Calculated properties

triclinic La2MnCrO6 (space group P-1) | DFT (r2SCAN) | spin polarisation of the current along its most favourable direction: 0.0 % | maximum altermagnetic splitting ΔE_max: 0.00 eV | average altermagnetic (AM) splitting of opposite-spin bands: 0.000 eV | E(lowest non-altermagnetic order) − E(lowest altermagnetic order): -0.3 meV per magnetic atom
orthorhombic MnFeB (space group Fmmm), no spin | DFT (r2SCAN) | shear modulus G: 189 GPa | elastic modulus: 478 GPa
RbHgCl3 (space group P63/mmc) | r2SCAN+rVV10 | cell volume per atom: 28.7 Å³ per atom
CsHP2O6 (space group C2) | DD-r2SCANH with spin-orbit coupling | calculated band-gap energy: 10.37 eV
monoclinic CuVF8 (space group C2/m) | r2SCAN+U | cell volume per atom: 14.1 Å³ per atom
tetragonal perovskite potassium trifluorochromate(II) | r2SCAN+U | maximum magnetic moment on an individual atom: 3.10 Bohr magnetons | μ_0M_s: 0.00 T | ferromagnetic stabilization energy relative to the lowest competing magnetic order: -3 meV per magnetic atom; vs expt.: KCrF3 (monoclinic perovskite (I112/m), C2/m): ordered moment 3.34 μB (for Cr, 10 K, neutron powder diffraction)
trigonal Zr2N2Se (space group P-3m1) | r2SCAN+rVV10 | formation energy: -1.93 eV atom⁻¹
tetragonal V2H (divanadium hydride) (space group I-42d) | DFT (r2SCAN) | cell volume per atom: 9.7 Å³ per atom
rhombohedral Fe3CoAs (space group R3m) | DFT (r2SCAN) | cell volume per atom: 11.9 Å³ per atom
tetragonal EuHfIr2Pt4 (space group I4/mmm) | DFT (r2SCAN) | shear modulus G: 106 GPa | elastic modulus: 276 GPa
triclinic Sr4Co3IrO12 (space group P1) | r2SCAN+U | magnetization M: 0.00 μ_B/atom
TlW2O5N (space group Ima2) | DFT (r2SCAN) | magnetization M: 0.00 μ_B/atom
monoclinic KCrSi3O8 (space group Cm) | DFT (r2SCAN) | maximum magnetic moment on an individual atom: 2.31 Bohr magnetons | μ_0M_s: 0.00 T | ferromagnetic stabilization energy relative to the lowest competing magnetic order: -103 meV per magnetic atom
BaUSb2N (space group P4/nmm) | DFT (r2SCAN) | cell volume per atom: 27.1 Å³ per atom
monoclinic (C4H8O2)(Br2)2 (space group C2/m) | r2SCAN+D4 | cell volume per atom: 18.1 Å³ per atom
tetragonal MnNiP (space group P4/nmm) | DFT-PBE | calculated density: 6.81 g/cm3 | decomposition energy (negative if stable): 28 meV atom⁻¹ | energy of cohesion: 4.57 eV atom⁻¹ | DOS(E_F): 0.73 per eV per atom
monoclinic CsAgP2 (space group C2/m) | r2SCAN+rVV10 | calculated density: 4.46 g/cm3 | decomposition energy (negative if stable): 224 meV atom⁻¹ | energy of cohesion: 2.97 eV atom⁻¹
orthorhombic Rh10Pt2As3 (space group Cmmm) | DFT (r2SCAN) (remark: the magnetic order is undecided) | maximum magnetic moment on an individual atom: 0.24 Bohr magnetons | μ_0M_s: 0.05 T | absolute value of the spin polarization at E_F: 17 % | ferromagnetic stabilization energy relative to the lowest competing magnetic order: 0.0 meV per magnetic atom
Rh3PbB (space group Pm-3m) | DFT (r2SCAN) | cell volume per atom: 14.4 Å³ per atom
L11 CoPt (space group R-3m) | DFT-PBE | calculated density: 15.46 g/cm3 | decomposition energy (negative if stable): 56 meV atom⁻¹ | energy of cohesion: 5.31 eV atom⁻¹ | DOS(E_F): 0.99 per eV per atom; vs expt.: CoPt (P4/mmm): density 15.7 g/cm³ (permanent-magnet alloy, 76.7 wt% Pt)
orthorhombic RbNb2O4 (space group Pmm2) | DFT (r2SCAN) | formation energy: -2.58 eV atom⁻¹
triclinic Tm2S3 (dithulium trisulfide) (space group P-1) | DFT (r2SCAN) | calculated density: 5.94 g/cm3 | decomposition energy (negative if stable): 29 meV atom⁻¹; vs expt.: Tm2S3 (new type): density 6.06 g/cm³ (phase obtained by shock compression)
NaRuO2 (space group C2/m) | r2SCAN+rVV10 | maximum magnetic moment on an individual atom: 0.65 Bohr magnetons | μ_0M_s: 0.27 T | absolute value of the spin polarization at E_F: 100 %
triclinic MgCrP2O7 (space group P-1) | r2SCAN+U | magnetization M: 0.00 μ_B/atom
CsAg3Te2 (space group C2/m) | hybrid DFT (HSE06) | calculated band-gap energy: 1.07 eV
monoclinic RbCo3O6 (space group C2/m) | r2SCAN+U | formation energy: -1.23 eV atom⁻¹
Tl2Ba2CaPd2O8 (space group I4/mmm) | DFT (r2SCAN) | magnetization M: 0.00 μ_B/atom
CsFeF3 (space group Cmmm) | r2SCAN+U | magnetization M: 0.00 μ_B/atom; vs expt.: CsFeF3 (6H hexagonal perovskite, P63/mmc): saturation moment per atom 0.262 μB (4.2 K)
cubic Cs2LiLaI6 (space group Fm-3m) | DFT-PBE | calculated band-gap energy: 2.95 eV
Al2PbAs2Se (space group R3m) | DFT (r2SCAN) | formation energy: -0.56 eV atom⁻¹
monoclinic BaTa2O6 (barium metatantalate) (space group C2/m) | DFT-PBE | calculated density: 6.83 g/cm3 | decomposition energy (negative if stable): 45 meV atom⁻¹ | energy of cohesion: 7.07 eV atom⁻¹; vs expt.: BaTa2O6 (hexagonal, P6/mmm): density 7.65 g/cm³ (experimental density)
rhombohedral PbSnO3 (lead metastannate) (space group R3c) | hybrid DFT (HSE06) | calculated direct band gap: 3.61 eV; vs expt.: PbSnO3 (Fd-3m): band gap 2.8 eV (powder, UV-vis diffuse reflectance)